First-principles data

When hcp Ag (+2% (11-20) biaxial strain, out-of-plane dimension fixed) is calculated with DFT (PBEsol) (remark: without LO-TO splitting), the maximum zone-center phonon frequency (no LO-TO splitting) is 150 cm⁻¹.
When PdNiAuIn in Pmmm (-3% (001) biaxial strain) is calculated with SevenNet-0 (machine-learned potential) (remark: doubtful: it relaxed to a cell whose proportions differ from the given one's by over 8%; without LO-TO splitting), the maximum zone-center phonon frequency (no LO-TO splitting) is 210 cm⁻¹.
When SrSbAs in Cmcm is calculated with PET-OMat-S (machine-learned potential) (remark: without LO-TO splitting), the maximum zone-center phonon frequency (no LO-TO splitting) is 199 cm⁻¹.
We ran PBEsol+DMFT on ilmenite-type MnNiO3 and found that its largest lasting magnetic moment of any d shell in the paramagnetic regime is 2.948 μ_B and its highest instantaneous on-site magnetic moment of the d electrons is 3.132 μ_B.
When ordered Sn0.2Si0.4Ge0.4 in Cm is calculated with DFT-LDA (remark: doubtful: it includes the strain energy of another functional's geometry), the enthalpy of formation is 0.07 eV per atom.
We ran HSE06 hybrid DFT on BaMg3S4 in P6_3/mmc (lattice parameters set to BaMg3Se4 values) and found that its computed bandgap energy is 2.85 eV.
We ran DFT (PBEsol) on Mg2CdZn2Se5 in R3m (+1% biaxial strain in the (0001) plane) (remark: without LO-TO splitting) and found that its maximum zone-center phonon frequency (no LO-TO splitting) is 312 cm⁻¹.
We ran DFT (PBEsol) on YFe2GeSi in I4mm and found that its enthalpy of formation is -0.65 eV per atom.
We ran r2SCAN meta-GGA on KTlS in P3m1 and found that its εs is 9.5.
In experiments on YZnAsO (P4/nmm), the band gap is 1.9 eV (optical). When YZnAsO in P4/nmm is calculated with mBJ, the computed min. direct gap is 1.873 eV.
When TiGaB in P-6m2 (+0.5% (0001) biaxial strain) is calculated with DFT (PBEsol), the N(E) within ~0.2 eV of EF is 0.163 states/eV per atom, the average band velocity magnitude at EF is 3.184 10⁵ m/s, the strain energy is 0.840 meV atom⁻¹ and the mean biaxial stress (tension positive) is 2.154 GPa.
We ran DFT (PBEsol) on GdSnN in P4/nmm (at 0.5 GPa) (remark: without LO-TO splitting) and found that its maximum zone-center phonon frequency (no LO-TO splitting) is 530 cm⁻¹.